Calculated properties

[HSE06 hybrid DFT] Pb6Sn2Se3Te5 (Amm2) (remark: doubtful: the step to a band edge, which was taken from another method's bands, may not hold here): calculated energy band gap = 0.00 eV
[DFT (PBE)] NiCuAl3 (P3m1): a-axis length = 4.104 Å, cell parameter along the c axis = 4.932 Å, crystallographic density Dx = 4.690 g/cc, nearest-neighbor distance averaged over all atoms = 2.446 Å
[DFT (PBE)] TaRe2S5Se, nanosheet, uniaxial ΔL/L0 = +1.2% along the in-plane direction orthogonal to a shortest lattice vector: a-axis length = 3.206 Å, cell length b = 17.20 Å, nearest-neighbor distance averaged over all atoms = 2.418 Å, distance between the outermost atomic planes = 3.254 Å, d_min(Se–first shell) = 2.538 Å, maximum distance from Se to its first-shell neighbors = 2.566 Å
[DFT-LDA] TaTi3Si3Ge (Pm, No. 6): DOS near EF (about ±0.2 eV) = 0.473 states/eV per atom
[DFT (PBEsol)] CsPbI3 (I4/mcm), +2.4% uniaxial strain along [100]: cell parameter along the c axis = 12.67 Å, crystallographic density Dx = 5.058 g/cc, nearest-neighbor distance averaged over all atoms = 3.307 Å, d_min(I–first shell) = 3.161 Å, maximum distance from I to its first-shell neighbors = 3.168 Å, average transverse strain = -0.899 %
[DFT (PBE)] fluorite-type CoSi2, ε_biax = +1.6% in the (110) plane: DOS near EF (about ±0.2 eV) = 0.344 states/eV per atom, Fermi-surface average of vF = 7.368 10⁵ m/s
[HSE06@PBE] ordered Al0.5Ga0.5F3 (R-3, No. 148), ε_biax = +2.25% in the (0001) plane: calculated minimum direct energy gap = 7.910 eV
[EAM (force field)] NiAgCu2 (P21/m, No. 11), ε_biax = -1% in the (010) plane: E_strain = 1.395 meV/atom, average in-plane stress (tensile positive) = -1.663 GPa
[GLLB-SC] CaCl2 (Fm-3m, No. 225), ε_biax = +2% in the (001) plane: calculated minimum direct energy gap = 8.370 eV; vs expt.: unstrained CaCl2 (Pnnm): band gap 10.5 eV (single crystal, XPS and quantum yield)
[DFT-LDA] NbS2Br2, nanosheet: electron affinity = 4.28 eV
[DFT (PBEsol)] rock salt MnO (remark: not the ground state; without LO-TO splitting): highest Γ-point phonon frequency = 355 cm^-1; vs expt.: highest zone-centre phonon 292 cm⁻¹ (antiferromagnetic, rhombohedrally distorted rocksalt, single crystal, 5 K, far-infrared reflectivity)
[DFT (PBE)] MgZn5O6 (R3, No. 146), ε_biax = +2% in the (0001) plane: electron band mass = 0.18 m_e
[DFT (PBE)] Na2O (Fm-3m, No. 225), uniaxial [111] strain of +1.2%: a-axis length = 5.604 Å, crystallographic density Dx = 2.339 g/cc, nearest-neighbor distance averaged over all atoms = 2.419 Å, d_min(Na–first shell) = 2.419 Å, maximum distance from Na to its first-shell neighbors = 2.450 Å, average transverse strain = -0.324 %; vs expt.: unstrained Na2O (Fm-3m): density 2.395 g/cm³; unstrained Na2O (fluorite, Fm-3m): a = 5.55 Å (X-ray diffraction)
[DFT (PBE)] Pd2Ge (P63/mmc, No. 194), 7.5 GPa: average volume per atom = 14.7 Å³ per atom
[r2SCAN meta-GGA] AlGa3N3As (Cm, No. 8): crystallographic density Dx = 5.412 g/cc, nearest-neighbor distance averaged over all atoms = 2.008 Å, a-axis length = 11.25 Å, cell length b = 3.361 Å, cell parameter along the c axis = 5.823 Å, angle β between the conventional lattice vectors a and c = 100.3 deg
[DFT-LDA] RhIrO4 (Cmmm), +1.6% uniaxial strain along [001], other dimensions held: calculated energy band gap = 0.00 eV
[PBEsol+D3(BJ)-ATM] WMoS2Se2 (P-6m2), -0.5% biaxial strain in the (0001) plane: E_strain = 0.789 meV/atom, average in-plane stress (tensile positive) = -1.429 GPa
[PET-OMat-S (machine-learned potential)] RbCo2As2 (I4/mmm, No. 139): average volume per atom = 20.9 Å³ per atom
[LAK] LiBr, nanosheet, under an in-plane biaxial strain of +3.2%: ionisation energy = 7.55 eV
[DFT (PBEsol)] chalcopyrite-type ZnSiP2: crystallographic density Dx = 3.443 g/cc, nearest-neighbor distance averaged over all atoms = 2.278 Å, a-axis length = 5.357 Å, cell parameter along the c axis = 10.45 Å, mean distance d_avg of the 4 nearest atoms from the Si site = 2.255 Å; vs expt.: density 3.39 g/cm³ (X-ray), a = 5.4, c = 10.44 Å
[PBE+U] RbCo2F7 (Cmmm, No. 65): largest local magnetic moment (spin contribution) = 3.200 μ_B
[EAM (force field)] Fe3Co2Ni (Cmmm), -0.5% uniaxial strain along [010] (remark: doubtful: it relaxed to a cell whose proportions differ from the given one's by over 8%): E_strain = 0.126 meV/atom, uniaxial normal stress (compression negative) = -0.707 GPa
[rev-vdW-DF2] WMoSb2I2 (P-6m2, No. 187): calculated energy band gap = 0.00 eV
[PBE+U] PbZnS2 (P3m1, No. 156), same cell size and shape as PbCdS2: calculated energy band gap = 1.23 eV
[r2SCAN meta-GGA] Au2Hf2MnF14 (C2/m): largest local magnetic moment (spin contribution) = 4.600 μ_B
[DFT (PBEsol)] ZrSn2S6, nanosheet, under an in-plane biaxial strain of -0.5%: electron affinity = 5.76 eV
[r2SCAN meta-GGA] Pb2SSe, sheet (remark: doubtful): electron affinity = 2.68 eV
[DFT (PBE)] ordered Hf0.5Zr0.5O2 (P-4m2, No. 115), ε_biax = -1.6% in the (001) plane: average volume per atom = 11.0 Å³ per atom
[DFT (PBE)] SmFe4Ga8 (I4/mmm, No. 139): average volume per atom = 15.0 Å³ per atom
[TPSS] TiWSi4 (Amm2, No. 38), ε_biax = -2.4% in the (001) plane: average volume per atom = 13.5 Å³ per atom
[vdW-DF] WMo3S3Te5 (Pm, No. 6): electron band mass = 0.74 m_e
[DFT (PBEsol)] Mg3CdZn4O8 (Pm), -1% uniaxial strain along [001]: maximum distance from Mg to its first-shell neighbors = 1.999 Å, average transverse strain = 0.324 %